DFT results

According to PET-OMAD-S+D3(BJ) (machine-learned potential), ordered AlAs0.4Sb0.6 [I-4m2, No. 119] has an elastic stiffness constant C44 of 41.30 GPa, a polycrystalline Poisson's ratio ν (Hill average) of 0.283, an empirically estimated Vickers hardness of 4.664 GPa, a longitudinal wave speed c_L in a polycrystal of 4.928 km/s, a transverse sound velocity v_t of the polycrystalline aggregate of 2.712 km/s and a Θ_D (elastic) of 304.9 K. According to r2SCAN+D3(BJ), ZnF2 (zinc fluoride) [R-3m, No. 166] has a volume of 11 Å³ per atom. Experimentally, ZnF2 (P42/mnm) has a volume of 11.56 Å³/atom (diffraction).